r2SCAN+rVV10 gives HfPdAuGa in #216 an atomic volume of 16.8 Å³ per atom.
vdW-DF-cx predicts that W2IrCuAl2 in F222 has an atomic volume of 15.0 Å³ per atom.
DFT (PBEsol) gives ScCo2BSi in #42 an atomic volume of 11.4 Å³ per atom.
hybrid DFT (HSE06) predicts that Al7P2As3Sb2 in #160 (+3% isotropic strain within the (10-10) plane) has an atomic volume of 24.9 Å³ per atom.
vdW-DF-cx gives Cu2ZnSiS2Te2 in #5 (+0.75% isotropic strain within the (001) plane) an atomic volume of 22.4 Å³ per atom.
HSEsol gives MnCr2Te4 in #2 an atomic volume of 24.8 Å³ per atom.
PET-OMat-S (machine-learned potential) gives epsilon-Mn4N an atomic volume of 10.5 Å³ per atom. Experiment gives it a volume of 11.57 Å³/atom (diffraction).
hybrid DFT (HSE06) predicts that Sc3Cu2 in #139 (at 4 GPa) has an atomic volume of 18.4 Å³ per atom.
DFT (PBEsol) predicts that zinc-blende GaN in F-43m (+1.5% uniaxial strain along [111]) has an atomic volume of 11.5 Å³ per atom. Experimentally, unstrained GaN (P63mc) has a volume of 11.52 Å³/atom (diffraction).
hybrid DFT (HSE06) gives Ge4SSe3 in R-3m an atomic volume of 21.7 Å³ per atom.
DFT (PBEsol) predicts that Cu2GeTe3 in #44 has an atomic volume of 26.2 Å³ per atom.
hybrid DFT (HSE06) predicts that Y2Ir2In in #71 (-1.5% isotropic strain within the (100) plane) has an atomic volume of 21.0 Å³ per atom.
PET-MAD-S 1.6 (machine-learned potential) gives Ta3Ru4Cu in Pmmm an atomic volume of 15.1 Å³ per atom.
PET-OMat-S (machine-learned potential) predicts that Sn6S3SeTe2 in #12 has an atomic volume of 27.9 Å³ per atom.
PET-OMat-S (machine-learned potential) gives CdMg4S4Se in I-4m2 (-1.5% biaxial strain in the (110) plane) an atomic volume of 24.2 Å³ per atom.
DFT (r2SCAN) predicts that VRu3 in #194 has an atomic volume of 13.4 Å³ per atom.
PET-OMat-S (machine-learned potential) gives LiYS2 in #141 an atomic volume of 20.6 Å³ per atom.
hybrid DFT (HSE06) gives RhCo2Al4 in #166 an atomic volume of 13.1 Å³ per atom.
DFT (LDA) gives V3Te2 in #139 an atomic volume of 18.3 Å³ per atom.
r2SCAN+D3(BJ) gives TiSnS2Te2 in #156 an atomic volume of 25.3 Å³ per atom.
DFT (PBEsol) gives FeGa2Te4 in #111 (remark: not the ground state) an atomic volume of 29.1 Å³ per atom.
DFT (r2SCAN) gives LaPdZnPb2 in #119 an atomic volume of 24.8 Å³ per atom.
DFT (r2SCAN) gives half-Heusler MgPtSb an atomic volume of 20.8 Å³ per atom.
DFT (PBEsol) gives Ta2NbIr in #123 an atomic volume of 16.5 Å³ per atom.
DFT (PBEsol) gives NbMo2C2N in Amm2 an atomic volume of 10.4 Å³ per atom.
HISS gives Hf2PdSb3 in #115 an atomic volume of 21.9 Å³ per atom.
rev-vdW-DF2 predicts that AlTe in #160 (at 8 GPa) has an atomic volume of 26.1 Å³ per atom.
DFT (r2SCAN) gives Ga4AsP3 in Cm an atomic volume of 20.8 Å³ per atom.
PET-OMat-S (machine-learned potential) predicts that Ag2ZnGeTe4 in I-42m has an atomic volume of 31.6 Å³ per atom.
SOGGA11 gives K2NaAuO in #123 an atomic volume of 33.0 Å³ per atom.
PET-OMAD-S (machine-learned potential) predicts that MgSnTe2 in #166 has an atomic volume of 28.4 Å³ per atom.
hybrid DFT (HSE06) predicts that CsLiCdTe2 in #119 has an atomic volume of 34.6 Å³ per atom.